Computed values

Pb5HgS6 (P-6m2); HSE06@PBE; calculated lowest direct band-gap energy E_dir: 1.820 eV
rock-salt silver(I) fluoride; optB86b-vdW (remark: doubtful); near-Fermi-level density of states (DOS, window half-width ≈ 0.2 eV): 0.179 states/eV per atom
CSi4 (R3m); GGA-PBEsol; ρ_calc: 2.636 g cm⁻³; average nearest-neighbor distance: 2.080 angstrom; a-axis length: 3.480 angstrom; cell parameter along the c axis: 44.82 angstrom; mean C-site bond distance (CN = 4): 2.037 angstrom
Al6PAs5 (Cm); PET-MAD-S 1.6 (machine-learned potential); GH: 41.09 GPa; polycrystalline Young's modulus (Hill): 103.0 GPa; isotropic Poisson ratio (VRH): 0.253; empirical Vickers hardness estimate: 6.204 GPa; isotropic aggregate VP: 5.972 km s⁻¹; polycrystalline transverse sound velocity: 3.432 km s⁻¹
PbSnO3 (lead metastannate) (Amm2); GGA-PBE; formation energy: -1.38 eV atom⁻¹
GeSi3C3Sn (P3m1); GFN1-xTB (tight binding); stiffness matrix element C33: 308.7 GPa; stiffness matrix element C44: 51.69 GPa
CuPt-ordered GaP0.5As0.5; GGA-PBEsol; mean atomic volume: 21.3 A^3/atom
ordered Hf0.25Zr0.75S2 (Amm2); PBE0@PBE; calculated band-gap energy: 2.38 eV
Bi2RuAlO6 (P4/mmm); MACE-MPA-0 (machine-learned potential); stiffness matrix element C44: 32.29 GPa; isotropic Poisson ratio (VRH): 0.375; isotropic aggregate VP: 5.251 km s⁻¹; polycrystalline transverse sound velocity: 2.349 km s⁻¹; ΘD (elastic): 346.4 K
CoNiAl (I4mm); SevenNet-l3i5 (machine-learned potential) (remark: doubtful: it relaxed to a cell whose proportions differ from the given one's by over 8%); lowest zone-center optical phonon frequency (negative if imaginary): 186.9 cm⁻¹
Pb3Sb (Pm); GGA-PBEsol (remark: without LO-TO splitting); highest Γ-point phonon frequency: 77 cm⁻¹
NaAgBr2 (P4/mmm); HSE06@PBE; calculated band-gap energy: 2.26 eV
CdAg (Pm-3m); r²SCAN; mean atomic volume: 18.7 A^3/atom; vs observed: volume = 18.46 Å³/atom (diffraction)
ordered Cd0.5Mg0.5S0.5Se0.5 (P3m1); HSE; calculated band-gap energy: 2.17 eV
ordered In0.75Al0.25P (R3m), (0001) biaxial strain, ε∥ = +2%, ε⊥ = 0; GGA-PBEsol; energy difference ΔE with respect to the unstrained lattice: 9.772 meV atom⁻¹; mean in-plane normal stress in the tension-positive convention: 3.139 GPa
TiTaRuCo (P4mm), +1% biaxial strain parallel to (110); MACE-MPA-0 (machine-learned potential); mean atomic volume: 14.6 A^3/atom